Simulation summary

r2SCAN predicts that cesium niobate in R3m, #160 has a cell volume per atom of 15 Å³ per atom. When CsNbO3 (P21/c) is measured, the volume is 18.67 Å³/atom (diffraction). PBEsol predicts that Sr2Si3Ge in Pmm2 has a cell volume per atom of 23 Å³ per atom. HSE06 gives Zr4AlGe in I422, #97 a cell volume per atom of 20 Å³ per atom. r2SCAN gives 3R-ScCuO2 (-1.2% strain applied along the [0001] axis) a lattice parameter along the a axis of 3.238 Å, a c-axis lattice parameter of 16.89 Å, a ρ_calc of 4.563 g/cm³, a nearest-neighbor distance averaged over all atoms of 1.891 Å, a shortest Sc–neighbor distance in the first coordination shell of 2.120 Å and a distance from Sc to its farthest first-shell neighbor of 2.120 Å. As measured, unstrained ScCuO2 (delafossite, R-3m) has a = 3.22, c = 17.099 Å.